{"formula": "Ni2In-type BaF₂", "xc": "DFT (PBEsol)", "atomic volume [Å^3/atom]": 16.4, "lab value": "BaF2 (Fm-3m): volume = 19.86 Å³/atom (diffraction)"}
{"formula": "SnTaHfTe₆", "sg": "P3m1, #156", "xc": "r2SCAN+D3(BJ)", "atomic volume [Å^3/atom]": 30.2}
{"formula": "CoMn₂Cr", "sg": "Fm3̄m, #225", "case": "+1.6% (110) biaxial strain", "xc": "r2SCAN meta-GGA", "atomic volume [Å^3/atom]": 13.2}
{"formula": "GaIn₄N₅", "sg": "R3̄m, #166", "xc": "DFT (PBEsol)", "atomic volume [Å^3/atom]": 11.9}
{"formula": "Pb₄PdPtBa₂", "sg": "Amm2, #38", "xc": "DFT (PBEsol)", "atomic volume [Å^3/atom]": 27.8}
{"formula": "Tl2RhF6", "sg": "Fm-3m", "case": "-1% uniaxial strain along [110]", "xc": "r2SCAN meta-GGA", "atomic volume [Å^3/atom]": 17.2}
{"formula": "tetragonal YC2", "sg": "I4/mmm", "case": "+2% uniaxial strain along [110]", "xc": "HSE06 hybrid DFT", "atomic volume [Å^3/atom]": 14.0, "lab value": "unstrained YC2 (I4/mmm): volume = 13.95 Å³/atom (diffraction)"}
{"formula": "CdCr₂C", "sg": "R3m, #160", "xc": "r2SCAN meta-GGA", "atomic volume [Å^3/atom]": 12.9}
{"formula": "Y₂PrMg₅", "sg": "I4/mmm, #139", "xc": "DFT (PBEsol)", "atomic volume [Å^3/atom]": 25.7}
{"formula": "LaZn2GeSb", "sg": "P4/nmm", "xc": "DFT (PBEsol)", "atomic volume [Å^3/atom]": 21.7}
{"formula": "Ba3Ni2O6", "sg": "I4/mmm", "xc": "r2SCAN meta-GGA", "atomic volume [Å^3/atom]": 14.9}
{"formula": "Zn₃Hg₂Te₅", "sg": "I4̄m2, #119", "case": "+1.5% (001) biaxial strain", "xc": "rev-vdW-DF2", "atomic volume [Å^3/atom]": 31.9}
{"formula": "Sn₂Ru", "sg": "I4/mcm, #140", "xc": "HSE06 hybrid DFT", "atomic volume [Å^3/atom]": 19.3, "lab value": "volume = 19.37 Å³/atom (diffraction)"}
{"formula": "Mo₂Hf₃C₃N₂", "sg": "I4/mmm, #139", "xc": "r2SCAN meta-GGA", "atomic volume [Å^3/atom]": 11.4}
{"formula": "ZrCdO₃", "sg": "Pnma, #62", "xc": "DFT (PBEsol)", "atomic volume [Å^3/atom]": 12.5}
{"formula": "GaAl₂Fe₉", "sg": "P3̄m1, #164", "xc": "HSE06 hybrid DFT", "atomic volume [Å^3/atom]": 12.9}
{"formula": "LiRu₃Y₂", "sg": "R3̄m, #166", "xc": "r2SCAN meta-GGA", "atomic volume [Å^3/atom]": 17.7}
{"formula": "Hg₄STe₃", "sg": "P4̄3m, #215", "case": "+1.5% (001) biaxial strain", "xc": "r2SCAN meta-GGA", "atomic volume [Å^3/atom]": 33.3}
{"formula": "V₂Ti₃N₄", "sg": "C2/m, #12", "case": "pressurized to 4 GPa", "xc": "PET-MAD-S 1.6 (machine-learned potential)", "atomic volume [Å^3/atom]": 9.7}
{"formula": "PbSrBa₂Te₄", "sg": "P2/m, #10", "xc": "DFT (PBEsol)", "atomic volume [Å^3/atom]": 38.3}
{"formula": "ZnCdLa₂As₂O₂", "sg": "P4̄m2, #115", "xc": "BEEF-vdW", "atomic volume [Å^3/atom]": 20.6}
{"formula": "AlIn₃N₃As", "sg": "Pm, #6", "case": "-2.4% (100) biaxial strain", "xc": "DFT-LDA", "remark": "doubtful: the k-mesh, or the interpolation on it, may be too coarse", "atomic volume [Å^3/atom]": 15.9}
{"formula": "CoAu4Cu3", "sg": "P3m1", "xc": "PET-OMat-S (machine-learned potential)", "atomic volume [Å^3/atom]": 15.1}
{"formula": "NaCl-type BiLu", "case": "-1.5% axial strain in the [001] direction", "xc": "DFT (PBEsol)", "atomic volume [Å^3/atom]": 28.5}